Simulation summary

Compound, Symmetry, System, Functional, Remark, Cell volume per atom [Å³/atom], experiment
dhcp Al, P63/mmc, -, PBEsol, -, 16.2, Al (Fm-3m): volume = 16.60 Å³/atom (diffraction)
O3-sodium chromite, R-3m, -, PET-OMat-S (machine-learned potential), -, 10.8, -
L12 Pt3Fe, Pm-3m, -, PBE, not the ground state, 15.0, volume = 14.42 Å³/atom (diffraction)
trigonal CdZrCSe, P3m1, +1% strain applied along the [0001] axis, r2SCAN, -, 23.0, -
Ti3C2Si MAX phase, -, "biaxial ε∥ = +2.4%, (0001) plane", PBEsol, -, 12.2, unstrained Ti3C2Si (P63/mmc): volume = 12.06 Å³/atom (diffraction)
orthorhombic AgCu3O2, Cmce, "biaxial ε∥ = -2%, (001) plane", r2SCAN, -, 14.1, -
monoclinic BaCaMg4As4, P2/m, "biaxial ε∥ = -0.8%, (001) plane", PET-OMAD-S (machine-learned potential), -, 24.5, -
Co3Ni3P2As4, Cm, -, PBEsol, -, 12.9, -
rhombohedral BaAl2SnO6, R32, at p = 7.5 GPa, PBEsol, -, 10.6, -
Hf5SiN8, F-43m, -, PBE, -, 12.5, -
rhombohedral Ni4GeSi3, R3, "biaxial ε∥ = -2.4%, (0001) plane", PBE, -, 11.7, -
rhombohedral Sc2InGaSe6, R3, -, LDA, -, 23.2, -
InGaSeTe, Fmmm, +1.5% uniaxial strain along [010], PBEsol, -, 27.0, -
cubic perovskite barium titanate, -, -, PBEsol, -, 12.6, volume = 12.89 Å³/atom (diffraction)
orthorhombic sodium tantalate, Pnma, at p = 6 GPa, PET-OMAD-S+D3(BJ) (machine-learned potential), -, 11.0, NaTaO3 (Pnma) at ambient pressure: volume = 11.74 Å³/atom (diffraction)
orthorhombic tin monoxide (SnO), Cmce, -, r2SCAN+rVV10, -, 17.6, SnO (P4/nmm): volume = 17.48 Å³/atom (diffraction)
monoclinic LaYNb2O8, C2, "biaxial ε∥ = +1.5%, (010) plane", MACE-MPA-0 (machine-learned potential), -, 13.8, -
monoclinic PdNiSi2, P2_1/m, "biaxial ε∥ = +1.5%, (001) plane", PBE, -, 13.9, -
Sn4Ge2SeTe5, P3m1, +1.5% biaxial strain in the (0001) plane, SevenNet-0 (machine-learned potential), -, 31.1, -
Ga4AlP5, R3m, -, vdW-DF-C09, -, 20.7, -
monoclinic Si2CGe, Pm, +2.4% strain applied along the [001] axis, PET-OMat-S (machine-learned potential), -, 15.8, -
cubic Fe3NiP, Pm-3m, -, PET-OMat-S (machine-learned potential), -, 14.1, -
rutile titanium dioxide, -, "biaxial ε∥ = -0.75%, (001) plane", r2SCAN, -, 10.3, unstrained TiO2 (P42/mnm): volume = 10.39 Å³/atom (diffraction)
cubic ZrNbF6, Fm-3m, -, PBE, -, 18.3, -
orthorhombic GaSbTe3, Immm, -, SevenNet-l3i5 (machine-learned potential), -, 30.3, -
orthorhombic ZnHgSSe, Pmm2, "biaxial ε∥ = -1.5%, (001) plane", SCAN, -, 23.7, -
orthorhombic In2TeS, Fmmm, +1.6% strain applied along the [001] axis, PET-MAD-S 1.6 (machine-learned potential), -, 30.2, -
trigonal B2NP, P-3m1, at p = 3 GPa, GFN1-xTB (tight binding), -, 9.7, -
trigonal In4Se3S, P3m1, -, PET-OMat-S+D3(BJ) (machine-learned potential), -, 28.7, -
orthorhombic Ag5In3Sn4, Pmm2, -, PET-OMat-S (machine-learned potential), -, 23.0, -
monoclinic Sn4Ge4SeTe7, Cm, -, PBEsol, -, 28.4, -
orthorhombic Cu3Sn, Pmmn, -, BLYP, -, 15.7, volume = 14.05 Å³/atom (diffraction)